Simulation summary

Experimentally, unstrained Pb2FeTaO6 (alloy, R3m) has an ordered moment of 3.08 μB (for Fe, 10 K, neutron powder diffraction). When Pb2FeTaO6 in P4/mmm (on the lattice of Ba2FeTaO6) is calculated with PBE, the largest spin moment on one atom is 3.629 μB.
We ran r²SCAN on PtPdNi2Ge4 in Pm (+2% biaxial strain in the (001) plane, other dimensions held) (remark: doubtful: the average over energy may be far from the value at the Fermi level itself, and can even change the other way) and found that its density of states within about 0.2 eV of the Fermi level is 0.293 states/eV per atom.
When HfTi2VO8 in Cmm2 is calculated with rSCAN, the largest spin moment on one atom is 0.978 μB.
When MgCd2PAs in P3m1 is calculated with WC (remark: doubtful: the gap is so narrow that the bands may be crossed or inverted), the theoretical band gap is 0.14 eV.
In the lab, VN (Fm-3m) shows a volume of 8.82 Å³/atom (293 K, diffraction). We ran LAK on rock-salt VN in Fm-3m and found that its volume is 8.9 Å³/atom.
When GeSi4C5 in R3m is calculated with PBE, the lattice constant a is 3.126 Å, the lattice constant c is 38.37 Å, the density is 3.758 g/cm³ and the mean distance to the nearest neighbour is 1.902 Å.
When CdPbSi2O7 in C2 is calculated with revPBE, the hole mass (harmonic mean over directions) is 1.899 m_e.
We ran PBEsol on TaP in P-6m2 and found that its volume is 15.5 Å³/atom.
We ran LDA on Al3AsBi2 in P3m1 and found that its elastic constant C44 is 26.46 GPa, its Poisson's ratio (Hill average) is 0.267, its longitudinal speed of sound in a polycrystal is 4.026 km/s, its transverse speed of sound in a polycrystal is 2.270 km/s and its elastic Debye temperature is 248.1 K.
In the lab, unstrained ZnSe (zinc blende, F-43m) shows a highest zone-centre phonon of 205 cm⁻¹ (powder, 300 K, Raman scattering). When ZnSe (on the lattice of ZnS) is calculated with PET-OMat-S (machine-learned potential) (remark: without LO-TO splitting), the highest zone-center phonon frequency is 254 cm-1.
When In2PSb in R3m (+0.75% uniaxial strain along [0001]) is calculated with r²SCAN, the theoretical band gap is 0.00 eV.
When Zn3SSe2 in I-4m2 is calculated with PBE, the elastic constant C33 is 84.06 GPa, the elastic constant C44 is 39.61 GPa, the Poisson's ratio (Hill average) is 0.295, the longitudinal speed of sound in a polycrystal is 4.565 km/s, the transverse speed of sound in a polycrystal is 2.462 km/s and the elastic Debye temperature is 290.2 K.
When Hf2Mn3Al in P63/mmc is calculated with PBE, the volume is 14.6 Å³/atom.
When Mn3OF5 in P-1 (+1.5% biaxial strain in the (001) plane) is calculated with PBEsol (remark: not the ground state), the longest distance from O to its first shell of neighbours is 1.944 Å and the strain normal to the (001) plane is -1.402 %.
We ran PBEsol on a sheet of HfVSe4 (on the lattice of HfVS4) and found that its net magnetic moment is 0.14 μB/atom.
We ran PBEsol on SnGe in Pmma (+0.8% uniaxial strain along [100]) and found that its energy relative to the unstrained cell is 0.321 meV/atom and its uniaxial stress, positive in tension is 0.556 GPa.
When CdSnSiGeO7 in P1 (+1.2% uniaxial strain along [010]) is calculated with mBJ, the mean electron effective mass is 0.40 m_e.
When ordered Cd0.5Zn0.5S in R3m (-0.5% biaxial strain in the (10-10) plane) is calculated with HSE06@PBE, the theoretical smallest direct gap is 2.386 eV.
When ordered Zr0.2Ti0.8N in R-3m (+2% uniaxial strain along [0001]) is calculated with PET-OMat-S (machine-learned potential), the volume is 10.2 Å³/atom.
Experiment gives NaBiO3 (R-3) a density of 6.5 g/cm³ (given as relative density). When NaBiO3 in R-3c is calculated with r²SCAN, the lattice constant a is 5.718 Å, the lattice constant c is 13.97 Å, the density is 7.052 g/cm³, the mean distance to the nearest neighbour is 2.137 Å and the shortest distance from Bi to another atom is 2.101 Å.
We ran PET-OMAD-S (machine-learned potential) on Pt3Ga7 in Im-3m and found that its formation energy is -0.54 eV/atom.
When ZnSiN2 in R3m is calculated with LDA, the lowest optical phonon at the zone centre (negative if imaginary) is 162.8 cm⁻¹.
Measurements on InGaO3 (β-Ga2O3 type, C2/m) find a band gap of 3.3 eV (approximate). We ran GW (G₀W₀@PBE) on InGaO3 II and found that its theoretical smallest direct gap is 3.438 eV.
We ran PBE on Ta3Cr2C in P4132 and found that its net magnetic moment is 0.00 μB/atom.